Calculated properties

crystal & symmetry & system & experiment & functional & remark & result \\
\hline
1T-NbTe2 & P-3m1 & - & NbTe2 (C2/m): volume = 26.20 Å³/atom (diffraction) & r2SCAN+rVV10 & - & atomic volume 27 Å3/atom \\
Fe5Ge & P-3m1, #164 & - & - & r2SCAN & - & incompressibility 165 GPa \\
Bi4As2Se3 & P-3m1, #164 & W on the Bi site (W_Bi) & - & a hydrogen-like model (on r2SCAN+rVV10's band mass) & a hydrogen-like estimate & HSE06 donor ionization energy 0.00 eV; min(ET − EV, EC − ET) for the deepest defect level in HSE06 0.01 eV \\
Mo12YGd7O48 & Cm, #8 & - & - & HSE06 & - & computed bandgap energy 5.1 eV \\
Sc2Mg2Zr & I4/mmm & - & - & r2SCAN & - & E_form 0.0 eV per atom \\
BaCuScS3 & Cmcm & - & - & the study of doping limits (r2SCAN+rVV10, against HSE06's band edges) & - & n-type doping limit below the conduction band minimum 0.193 eV; p-type Fermi-level pinning energy above the valence-band maximum -0.62 eV \\
InPrO3 perovskite & - & - & - & HSE06 & 4f levels left out & computed bandgap energy 4.2 eV \\
Nb2K4O7 & C2/m, #12 & - & - & HSE06 & - & computed bandgap energy 5.5 eV \\
Ni3La & R-3m, #166 & - & - & r2SCAN & - & surface energy for the energetically favored orientation and termination 0.87 J m-2; work function of the most stable termination of the lowest-energy surface 2.30 eV \\
Fe13Si3 & Pm-3m & (210) surface & - & r2SCAN & - & surface energy per unit area 2.3 J m-2 \\
(105)-oriented Y5Sb4Se surface & Immm, #71 & - & - & RPBE & - & RPBE molecular adsorption energy of N2 -0.20 eV \\
Ag7Al3 & C2/m & - & - & r2SCAN & - & incompressibility 110 GPa \\
(113)-oriented ZnCu2SiTe2Se2 surface & Fmm2, #42 & - & - & r2SCAN+rVV10 & - & surface energy per unit area 0.6 J m-2 \\
Co3Ti2Sc & P4/mmm, #123 & - & - & r2SCAN+rVV10 & - & incompressibility 145 GPa \\
In31PtS32 & P1, #1 & - & - & r2SCAN & - & atomic volume 24 Å3/atom \\
W2DyCsO8 & C2/c, #15 & - & - & r2SCAN+rVV10 & 4f moments left out & magnetization M 0.0 μB per atom \\
W7NiY16O48 & P1, #1 & - & - & r2SCAN & the magnetic order is undecided & magnetization M 0.0 μB per atom \\
AlNi7Ca2P3 & I-4m2, #119 & - & - & r2SCAN & - & shear modulus G 62 GPa; tensile modulus 162 GPa \\
(110)-oriented K3BP2 surface & C2/c, #15 & - & - & r2SCAN+rVV10 & - & surface energy per unit area 0.3 J m-2 \\
(311)-oriented In2CdS4 surface & Fd-3m, #227 & - & - & r2SCAN & - & surface energy per unit area 0.5 J m-2 \\
Sn2Cu2Sr & C2/m, #12 & - & - & r2SCAN & - & incompressibility 61 GPa \\
ordered GaSe0.5S0.5 & P-3m1, #164 & start: r²SCAN & - & G₀W₀@r2SCAN & - & minimum direct band gap Eg (G0W0 on r2SCAN) 2.57 eV; offset of the smallest direct gap above the band gap in G0W0 starting from r2SCAN 0.18 eV \\
TaSi & Fm-3m, #225 & - & - & r2SCAN & - & magnetization M 0.0 μB per atom \\
Gd2W4O15 & P21/c & - & - & r2SCAN & - & D_calc 6.24 g/cm^3; decomposition energy ΔEd (compound minus competing phases) 24 meV per atom; cohesive energy (E_coh) 6.64 eV per atom \\
(105)-oriented SmLiS2 surface & I4_1/amd, #141 & - & - & r2SCAN & - & surface energy per unit area 0.6 J m-2 \\
(11-1)-oriented ordered Ba0.875Ca0.125O2 surface & Cm, #8 & - & - & r2SCAN & - & surface energy per unit area 0.5 J m-2 \\
chalcopyrite ZnSnP2 & I-42d & - & - & r2SCAN's harmonic phonons, and in part a learned potential's expansion of a structure that it relaxed and DFT didn't & - & ΔEg(ZPR) with r²SCAN phonons -75 meV; vibrational correction to the static bandgap at 300 K from r2SCAN lattice dynamics -151 meV; band gap temperature coefficient near 300 K (r2SCAN phonons) -0.385 meV/K \\
Co2BiO6 & P-31m, #162 & - & - & the RPA on formation and cohesion (on r2SCAN's orbitals) & - & RPA cohesive energy 3.85 eV per atom \\
InNi2BiO6 & R3, #146 & neutral vacant O site (Va_O), μ_O at the O-rich limit & - & r2SCAN & - & defect formation enthalpy ΔHf 1.9 eV \\
GaNi6Si & Fm-3m, #225 & elements: metals & - & r2SCAN & - & formation energy E_f of the most favorable swap defect between two different elements -0.16 eV \\
K2Te2O5 & P2_1/c, #14 & - & - & HSE06 & - & computed bandgap energy 4.6 eV \\
SnCd2Y & P4/mmm, #123 & - & - & r2SCAN & - & shear modulus G 39 GPa; tensile modulus 97 GPa \\